DFT results

According to DFT (LDA), a WZ GaAs(10-10) slab (10.3 Å thick film) has an electron affinity χ of 4.12 eV. In the lab, GaAs (cubic, F-43m) shows an electron affinity of 4.07 eV.
According to WC, a MgZn2O3(100) slab in Cmc2_1 (9.7 Å thick film) has an electron affinity χ of 4.37 eV.
According to HSE06@PBE, a nanosheet of Sn2GeSe6 in P-31m (number of layers: 1) has an electron affinity χ of 5.22 eV.
According to DFT (PBEsol), a MgV2O6(010) slab in C2/m (5.2 Å thick film) has an electron affinity χ of 5.05 eV.
At the DFT (PBE) level, an In2GaN3(100) slab in I-4m2 (3.4 Å thick film) shows an electron affinity χ of 4.32 eV.
According to HSE06@PBE, a nanosheet of r-BN (layer count 4) (remark: doubtful) has an electron affinity χ of 0.92 eV. In experiments on BN (cubic, F-43m), the electron affinity is -0.3 eV.
According to DFT (r2SCAN), a cotunnite-type PbF2(010) slab (7.7 Å thick film) has an electron affinity χ of 1.89 eV.
At the DFT (PBE) level, a (110)-cut slab of InSb (thickness ~12 Å, Bi replacing the outermost Sb atoms) shows an electron affinity χ of 3.64 eV.
At the PBE+D3(BJ) level, a ZnSiP2(11-20) slab in P3m1 (3.7 Å thick film) shows an electron affinity χ of 4.24 eV.
According to DFT (PBE), the (11-20) surface of CdZnSe2 in P3m1 (6.1 Å film) has an electron affinity χ of 3.55 eV.
According to DFT (r2SCAN), an AlBAs2(11-20) slab in R3m (3.7 Å thick film) has an electron affinity χ of 3.94 eV.
According to DFT (r2SCAN), a rock-salt ScN(110) slab in Fm-3m (11.2 Å thick film) has an electron affinity χ of 3.08 eV.
According to DFT (PBEsol), a GeS(11-20) slab in R3m (11.3 Å thick film) has an electron affinity χ of 4.09 eV. In experiments on GeS (Pnma), the electron affinity is 4.11 eV (photoemission ionisation energy minus band gap).
According to rev-vdW-DF2, the (100) surface of tetragonal SrTiO3 in I4/mcm (8.2 Å film) has an electron affinity χ of 4.05 eV. In the lab, SrTiO3 (perovskite, Pm-3m) shows an electron affinity of 4.1 eV.
At the optB86b-vdW level, a ScAlAs2(11-20) slab in R-3m (3.8 Å thick film) shows an electron affinity χ of 4.07 eV.
At the PBE+D3(BJ) level, a nanosheet of CdZnP2S6 in C2 (number of layers: 1) shows an electron affinity χ of 3.96 eV.